Calculated properties

Q: What does MS2 give for antifluorite Mg₂Sn in Fm-3m, no. 225?
A: The lattice constant a is 6.761 Å.
Experimentally, it has a = 6.765 Å (antifluorite, 298 K).

Task: estimate the DFT-r2SCAN result for YAu₃ in Pmmn, no. 59.
Answer: lattice constant a 5.021 Å, lattice constant b 6.200 Å and lattice constant c 5.103 Å

Task: estimate the DFT-PBEsol result for Ba₂ZnV₂O₈ in P2₁/c, no. 14.
Answer: lattice constant a 7.862 Å, lattice constant b 16.034 Å and lattice constant c 6.137 Å

Q: What does PBE0 give for bcc Rb?
A: The lattice constant a is 5.734 Å.
In experiments on Rb (Im-3m), a = 5.59 Å (12 K).

Task: estimate the r²SCAN+rVV10 result for K2NiF4-type Ba₂ZrS₄.
Answer: lattice constant a 4.959 Å and lattice constant c 15.761 Å
Experimentally, Ba2ZrS4 (I4/mmm) has a = 4.854, c = 15.911 Å (single crystal, 100 K, single-crystal X-ray diffraction).

Q: What does RPBE give for monoclinic Cu2GeS3 in Cc?
A: The lattice constant a is 6.572 Å, the lattice constant b is 11.461 Å, the lattice constant c is 6.615 Å and the cell angle β is 109.15 degrees.
In experiments on it, a = 5.3 Å (on the paper's own axes).

Q: What does r²SCAN0 give for K₂CuIn₃Se₆ in C2/c, no. 15?
A: The lattice constant a is 11.527 Å, the lattice constant b is 11.534 Å, the lattice constant c is 21.311 Å and the cell angle β is 97.81 degrees.

Task: estimate the optB88-vdW result for skutterudite CoAs₃.
Answer: lattice constant a 8.280 Å
When it is measured, a = 8.206 Å (skutterudite, 298 K).

Q: What does revPBE+D3 give for LaIr₃ in R-3m, no. 166?
A: The lattice constant a is 5.336 Å and the lattice constant c is 26.364 Å.
In experiments on it, a = 5.32, c = 26.34 Å (rhombohedral PuNi3 type, hexagonal setting, diffraction).

Q: What does PBE0 give for ScAlO3 perovskite in Pnma?
A: The lattice constant a is 5.213 Å, the lattice constant b is 7.205 Å and the lattice constant c is 4.924 Å.
In experiments on it, a = 5.232, b = 7.204, c = 4.937 Å (diffraction, on the paper's own axes).

Task: estimate the MS2 result for In(OH)₃ in R-3, no. 148.
Answer: lattice constant a 11.368 Å and lattice constant c 6.892 Å

Task: estimate the AM05 result for EuMnO₃ in Pnma, no. 62.
Answer: lattice constant a 5.374 Å, lattice constant b 7.564 Å and lattice constant c 5.346 Å
In the lab, EuMnO3 (Pnma) shows a = 5.866, b = 7.448, c = 5.34 Å (diffraction, on the paper's own axes).

Task: estimate the DFT-PBEsol result for Co₃S₄ in Fd-3m, no. 227.
Answer: lattice constant a 9.152 Å
Measurements on Co3S4 (Fd-3m) find a = 9.401 Å (linnaeite, spinel type, 298 K, X-ray diffraction).

Task: estimate the HSE06+D3 result for BaPd(IO3)4 in P1.
Answer: lattice constant a 5.677 Å, lattice constant b 7.231 Å, lattice constant c 7.967 Å, cell angle α 105.39 degrees, cell angle β 93.66 degrees and cell angle γ 112.49 degrees

Task: estimate the r²SCAN0 result for monoclinic KClO₃ in P2₁/m, no. 11.
Answer: lattice constant a 4.617 Å, lattice constant b 5.562 Å, lattice constant c 6.892 Å and cell angle β 107.89 degrees
When KClO3 (P21/m) is measured, a = 4.657, b = 5.591, c = 7.099 Å (single crystal, single-crystal X-ray diffraction, on the paper's own axes).

Q: What does r²SCAN-L give for Nb5Ga3 in I4/mcm?
A: The lattice constant a is 10.321 Å and the lattice constant c is 5.071 Å.
Experimentally, Nb5Ga3 (I4/mcm) has a = 10.301, c = 5.06 Å (diffraction).

Task: estimate the revPBE+D3 result for Nb₂CAs MAX phase.
Answer: lattice constant a 3.272 Å and lattice constant c 11.866 Å
When it is measured, a = 3.31, c = 11.9 Å (MAX phase).

Q: What does MS2 give for Bi₂Hg₃S₂Cl₈ in C2/m, no. 12?
A: The lattice constant a is 13.046 Å, the lattice constant b is 7.479 Å, the lattice constant c is 9.398 Å and the cell angle β is 117.20 degrees.
When Bi2Hg3S2Cl8 (C2/m) is measured, a = 12.938, b = 7.383, c = 9.261 Å (on the paper's own axes).

Q: What does HSE06+D3 give for NdGaO3 in Pnma?
A: The lattice constant a is 5.472 Å, the lattice constant b is 7.647 Å and the lattice constant c is 5.383 Å.
Experiment gives it a = 5.498 Å (295 K, X-ray Bond method, on the paper's own axes).

Q: What does optB86b-vdW give for pyrite-type NiS₂ in Pa-3, no. 205?
A: The lattice constant a is 5.603 Å.
Experiment gives it a = 5.69 Å (pyrite, single crystal).

Task: estimate the revPBE+D3 result for AlB2-type HfB₂ in P6/mmm, no. 191.
Answer: lattice constant a 3.114 Å and lattice constant c 3.443 Å
As measured, HfB2 (P6/mmm) has a = 3.137, c = 3.468 Å (AlB2 type, polycrystal, X-ray diffraction).

Task: estimate the rVV10 result for RbY(TeO₃)₂ in Pnma, no. 62.
Answer: lattice constant a 13.689 Å, lattice constant b 6.149 Å and lattice constant c 8.558 Å
In the lab, RbY(TeO3)2 (Pnma) shows a = 13.728, b = 6.041, c = 8.632 Å (298 K, diffraction, on the paper's own axes).

Task: estimate the HSEsol result for HgCdSBr in Cmmm, no. 65.
Answer: lattice constant a 9.587 Å, lattice constant b 16.524 Å and lattice constant c 5.407 Å

Q: What does BLYP give for MnI₂ in P-3m1, no. 164 (remark: it relaxed far from the starting structure)?
A: The lattice constant a is 4.280 Å and the lattice constant c is 12.366 Å.
As measured, MnI2 (P-3m1) has a = 4.16, c = 6.82 Å (CdI2 type).

Task: estimate the PBE0 result for KNbO3 in Pm-3m.
Answer: lattice constant a 3.981 Å
In the lab, it shows a = 4.02 Å (E2_1 (perovskite type)).

Task: estimate the r²SCAN+rVV10 result for beta-Ga₂O₃ in C2/m, no. 12.
Answer: lattice constant a 12.205 Å, lattice constant b 3.033 Å, lattice constant c 5.797 Å and cell angle β 103.82 degrees
Experiment gives Ga2O3 (C2/m) a = 4.982, c = 13.433 Å (298 K, on the paper's own axes).

Task: estimate the r²SCAN+D4 result for calcite-type FeBO₃ in R-3c, no. 167.
Answer: lattice constant a 4.618 Å and lattice constant c 14.430 Å
In the lab, FeBO3 (R-3c) shows a = 4.626, c = 14.496 Å (calcite structure).

Q: What does DFT-r2SCAN give for rock-salt LaN?
A: The lattice constant a is 5.315 Å.
When it is measured, a = 5.301 Å (NaCl type).

Task: estimate the PBE+D3 result for monoclinic WO₂ in P2₁/c, no. 14.
Answer: lattice constant a 5.587 Å, lattice constant b 4.920 Å, lattice constant c 5.683 Å and cell angle β 120.76 degrees
Experiment gives it a = 5.575, b = 4.9, c = 5.663 Å (polycrystal, powder X-ray diffraction, on the paper's own axes).

Task: estimate the OFR2 result for Ni₂MnGa in Fm-3m, no. 225.
Answer: lattice constant a 5.727 Å
Experimentally, it has a = 5.835 Å (L21, powder, X-ray diffraction).

Task: estimate the optB86b-vdW result for normal spinel MgAl₂O₄.
Answer: lattice constant a 8.129 Å
As measured, it has a = 8.08 Å (spinel, 299 K, X-ray diffraction).

Task: estimate the r²SCAN+D3 result for Cu4O3 in I41/amd.
Answer: lattice constant a 5.760 Å and lattice constant c 9.844 Å
As measured, it has a = 5.837, c = 9.932 Å (paramelaconite).